Calculated properties

## Ba3MoO6 in C2/m, -1% biaxial strain in the (010) plane
PBEsol results
remark: without LO-TO splitting
ω$_{max}$(Γ): 754 cm^-1

## IrSc$_{2}$Mg in Fm-3m, #225
PBEsol results
room-temperature resistivity: 41.3 μΩ·cm

## CuAuSrSi$_{2}$ in I-4m2, #119, -0.8% strain applied along the [001] axis
PET-OMAD-S (machine-learned potential) results
remark: without LO-TO splitting
ω$_{max}$(Γ): 384 cm^-1

## CaLaFe2C2 in Imma
WC results
calculated bandgap: 0.00 eV

## SnTaTiHf in P4mm, #99
PET-OMat-S (machine-learned potential) results
lowest q = 0 optical phonon frequency ν$_{opt}$ (minus sign if imaginary): 118.9 cm^-1

## LiNbO3-type magnesium titanium trioxide in R3c, #161, (10-10) in-plane biaxial strain of -1%
MACE-MPA-0 (machine-learned potential) results
cell volume per atom: 10.5 Å³/atom
measured: unstrained MgTiO3 (R-3): volume 10.25 Å³/atom (diffraction)

## TlAgTe in P-6m2, #187
PET-OMat-S (machine-learned potential) results
bulk modulus B: 26 GPa

## Zn3TeS2 in I212121, +2% biaxial strain in the (001) plane
Stillinger-Weber (force field) results
cell volume per atom: 21.7 Å³/atom